DFT results

Within r2SCAN, from the elastic constants, AsCaNa [#216] is found to have a polycrystalline longitudinal sound velocity of 4.97 km/s, a polycrystalline transverse sound velocity of 2.94 km/s and a Debye temperature θ_D calculated from elastic constants of 320 K.
AuCo2NaO4 [#187] was studied in r2SCAN+U, from the elastic constants, where its polycrystalline longitudinal sound velocity equals 5.97 km/s, its polycrystalline transverse sound velocity equals 3.20 km/s and its Debye temperature θ_D calculated from elastic constants equals 483 K.
In the lab, BeF2 (amorphous) shows a Debye temperature of 390 K (low-temperature limit). Within r2SCAN+rVV10, from the elastic constants, beryllium fluoride [#1] is found to have a polycrystalline longitudinal sound velocity of 4.20 km/s, a polycrystalline transverse sound velocity of 2.87 km/s and a Debye temperature θ_D calculated from elastic constants of 366 K.
Within r2SCAN+U, from the elastic constants, CoCuO2 delafossite is found to have a polycrystalline longitudinal sound velocity of 6.89 km/s, a polycrystalline transverse sound velocity of 3.48 km/s and a Debye temperature θ_D calculated from elastic constants of 528 K.
Within r2SCAN, from the elastic constants, CsF6NaZr [#216] is found to have a polycrystalline longitudinal sound velocity of 3.72 km/s, a polycrystalline transverse sound velocity of 2.01 km/s and a Debye temperature θ_D calculated from elastic constants of 251 K.
Within r2SCAN+rVV10, from the elastic constants, PdZrSe2S2 [P-3m1] is found to have a polycrystalline longitudinal sound velocity of 3.64 km/s, a polycrystalline transverse sound velocity of 2.12 km/s and a Debye temperature θ_D calculated from elastic constants of 221 K.
Within PBEsol, from the elastic constants, As4Sr2Y5 [#164] is found to have a polycrystalline longitudinal sound velocity of 3.67 km/s, a polycrystalline transverse sound velocity of 1.86 km/s and a Debye temperature θ_D calculated from elastic constants of 190 K.
cesium thorate [#12] was studied in r2SCAN, from the elastic constants, where its polycrystalline longitudinal sound velocity equals 3.68 km/s, its polycrystalline transverse sound velocity equals 1.81 km/s and its Debye temperature θ_D calculated from elastic constants equals 207 K.
Within r2SCAN, from the elastic constants, GaN4SbZn2 [#7] is found to have a polycrystalline longitudinal sound velocity of 6.57 km/s, a polycrystalline transverse sound velocity of 3.61 km/s and a Debye temperature θ_D calculated from elastic constants of 515 K.
Within r2SCAN, from the elastic constants, cesium zinc borate fluoride [#155] is found to have a polycrystalline longitudinal sound velocity of 3.73 km/s, a polycrystalline transverse sound velocity of 2.05 km/s and a Debye temperature θ_D calculated from elastic constants of 227 K.
rhodium trifluoride [#167] was studied in r2SCAN, from the elastic constants, where its polycrystalline longitudinal sound velocity equals 4.62 km/s, its polycrystalline transverse sound velocity equals 2.65 km/s and its Debye temperature θ_D calculated from elastic constants equals 365 K.
Within r2SCAN, from the elastic constants, FePS [P21/c] is found to have a polycrystalline longitudinal sound velocity of 8.38 km/s, a polycrystalline transverse sound velocity of 5.33 km/s and a Debye temperature θ_D calculated from elastic constants of 734 K.
Ba4Br6O2 [#186] was studied in r2SCAN+rVV10, from the elastic constants, where its polycrystalline longitudinal sound velocity equals 3.05 km/s, its polycrystalline transverse sound velocity equals 1.49 km/s and its Debye temperature θ_D calculated from elastic constants equals 158 K.
Within r2SCAN, from the elastic constants, YBiCu2S4 [P3m1] is found to have a polycrystalline longitudinal sound velocity of 4.68 km/s, a polycrystalline transverse sound velocity of 2.44 km/s and a Debye temperature θ_D calculated from elastic constants of 291 K.
Within r2SCAN, from the elastic constants, BaPbSn [#156] is found to have a polycrystalline longitudinal sound velocity of 2.93 km/s, a polycrystalline transverse sound velocity of 1.65 km/s and a Debye temperature θ_D calculated from elastic constants of 157 K.
ScRu2Sb [Fm-3m] was studied in r2SCAN, from the elastic constants, where its polycrystalline longitudinal sound velocity equals 6.06 km/s, its polycrystalline transverse sound velocity equals 3.47 km/s and its Debye temperature θ_D calculated from elastic constants equals 455 K.
Within r2SCAN, from the elastic constants, AlF7Hf [#4] is found to have a polycrystalline longitudinal sound velocity of 5.89 km/s, a polycrystalline transverse sound velocity of 3.65 km/s and a Debye temperature θ_D calculated from elastic constants of 517 K.
Within r2SCAN, from the elastic constants, irarsite (AsIrS) [#198] is found to have a polycrystalline longitudinal sound velocity of 5.85 km/s, a polycrystalline transverse sound velocity of 3.49 km/s and a Debye temperature θ_D calculated from elastic constants of 450 K.
AsLi2Rh [#216] was studied in r2SCAN, from the elastic constants, where its polycrystalline longitudinal sound velocity equals 4.93 km/s, its polycrystalline transverse sound velocity equals 2.44 km/s and its Debye temperature θ_D calculated from elastic constants equals 332 K.
Ti2CF2 [P-3m1] was studied in r2SCAN+rVV10, from the elastic constants, where its polycrystalline longitudinal sound velocity equals 6.04 km/s, its polycrystalline transverse sound velocity equals 3.52 km/s and its Debye temperature θ_D calculated from elastic constants equals 487 K.
Within r2SCAN, from the elastic constants, BaPtF6 [R-3] is found to have a polycrystalline longitudinal sound velocity of 3.52 km/s, a polycrystalline transverse sound velocity of 2.02 km/s and a Debye temperature θ_D calculated from elastic constants of 273 K.
In the lab, FeS2 (Pa-3) shows a transverse speed of sound of 5.006 km/s (295 K, Voigt-Reuss-Hill average of measured elastic constants). In the lab, FeS2 (pyrite, Pa-3) shows a longitudinal speed of sound of 8.1 km/s and a Debye temperature of 645 K (calorimetric). marcasite FeS2 [Pnnm] was studied in r2SCAN+rVV10, from the elastic constants, where its polycrystalline longitudinal sound velocity equals 8.35 km/s, its polycrystalline transverse sound velocity equals 5.29 km/s and its Debye temperature θ_D calculated from elastic constants equals 727 K.
Within r2SCAN, from the elastic constants, LuO4Pa [#123] is found to have a polycrystalline longitudinal sound velocity of 5.76 km/s, a polycrystalline transverse sound velocity of 3.03 km/s and a Debye temperature θ_D calculated from elastic constants of 424 K.
MgSc2S4 [P-3m1] was studied in r2SCAN, from the elastic constants, where its polycrystalline longitudinal sound velocity equals 5.73 km/s, its polycrystalline transverse sound velocity equals 2.98 km/s and its Debye temperature θ_D calculated from elastic constants equals 334 K.